Calculated properties

Q: What does PBEsol+SOC give for ordered Sn0.25Ge0.75 in #156 (remark: doubtful)?
A: The electronic DOS in a window of about ±0.2 eV centered on the Fermi energy is 0.088 states/eV per atom.

Task: estimate the GGA-PBE result for SmMnS2Br in Pnma.
Answer: cell volume per atom 22.5 Å³ per atom

Task: estimate the r²SCAN result for intermetallic V3Mn3Sn2 in #6 (pressurized to 7.5 GPa) (remark: doubtful).
Answer: electronic DOS in a window of about ±0.2 eV centered on the Fermi energy 0.637 states/eV per atom, spin polarization P close to the Fermi level 14.94 % and highest spin moment of any atom 2.549 μB

Q: What does DFT-LDA give for PbAl2TiO6 in P4/mmm (on the lattice of PbAl2HfO6)?
A: The calculated direct band gap is 0.961 eV.

Q: What does PBE+D3 give for Mg2Zn2SeTe3 in Pm (+2% biaxial strain in the (001) plane)?
A: The electron effective mass is 0.11 mₑ.

Task: estimate the GGA-PBEsol result for TiSiO4 in #5 ((001)-plane biaxial strain: +2%, cell clamped out of plane) (remark: doubtful).
Answer: electron effective mass 7.24 mₑ

Q: What does GGA-PBE give for InAlSb2 in P-4m2 (+1% biaxial strain in the (110) plane)?
A: The electron effective mass is 0.03 mₑ.

Q: What does GFN1-xTB (tight binding) give for B2NP in R3m (+1.6% biaxial strain in the (11-20) plane)?
A: The min. optical phonon freq. at Γ (imag. as negative) is 284.3 cm⁻¹.

Q: What does PET-OMat-S (machine-learned potential) give for ordered SnS0.25Se0.25Te0.5 in #10?
A: The bulk modulus B0 is 46 GPa.

Task: estimate the r²SCAN result for PbHgSe2 (lead mercury selenide) in #115.
Answer: cell volume per atom 34.6 Å³ per atom

Task: estimate the DFT-LDA result for β-Si3N4 in P63/m (+1% uniaxial strain along [0001]).
Answer: cell volume per atom 10.4 Å³ per atom
Measurements on unstrained Si3N4 (P63/m) find a volume of 10.40 Å³/atom (295 K, diffraction).

Q: What does GGA-PBEsol give for BaSnHfTiO6 in #216?
A: The direction-averaged hole mass mh (harmonic mean) is 0.819 mₑ.

Q: What does GGA-PBEsol give for intermetallic ScTaFe2 in #225 (cell parameters taken from TiTaFe2)?
A: The bulk modulus B0 is 246 GPa.

Task: estimate the GGA-PBEsol result for Cd3SeTe2 in #8 (-0.5% [001] uniaxial strain).
Answer: maximum distance from Se to its first-shell neighbors 2.674 Å and average lateral strain 0.203 %

Task: estimate the PET-MAD-S 1.6 (machine-learned potential) result for Sc2AlGaSiO8 in #8 (+1% (010) biaxial strain).
Answer: strain energy Es 2.322 meV per atom and mean in-plane stress (negative in compression) 3.507 GPa

Q: What does GGA-PBEsol give for intermetallic Ni5AuSn2 in #38 (-1.5% [010] uniaxial strain)?
A: The average lateral strain is 0.548 %.

Task: estimate the TPSS result for Si7C in #215 ([110], [001] shear strain component = +5.4%).
Answer: electronic DOS in a window of about ±0.2 eV centered on the Fermi energy 0.061 states/eV per atom

Task: estimate the PET-OMat-S (machine-learned potential) result for TlInPAs in #25.
Answer: cell volume per atom 29.2 Å³ per atom

Task: estimate the GGA-PBE result for ordered AgCl0.5Br0.5 in #166.
Answer: calculated direct band gap 0.719 eV

Q: What does r²SCAN give for In2GaP3 (indium gallium phosphide) in #156?
A: The bulk modulus B0 is 73 GPa.

Task: estimate the GGA-PBE result for ordered In0.5Ga0.25Al0.25Sb in #156.
Answer: cell volume per atom 33.2 Å³ per atom

Task: estimate the SevenNet-0 (machine-learned potential) result for CrNi3Tl2Se4 (chromium nickel thallium selenide) in #115 (+1% [001] uniaxial strain) (remark: doubtful: it relaxed to a cell whose proportions differ from the given one's by over 8%).
Answer: cell volume per atom 20.6 Å³ per atom

Q: What does GGA-PBE give for Si2C3 in R3m (at 9 GPa)?
A: The electronic DOS in a window of about ±0.2 eV centered on the Fermi energy is 0.059 states/eV per atom.

Task: estimate the r²SCAN+D3(BJ) result for Cd4ZnHgTe6 (cadmium zinc mercury telluride) in #6 (+1.5% [010] uniaxial strain).
Answer: calculated electronic band gap 0.85 eV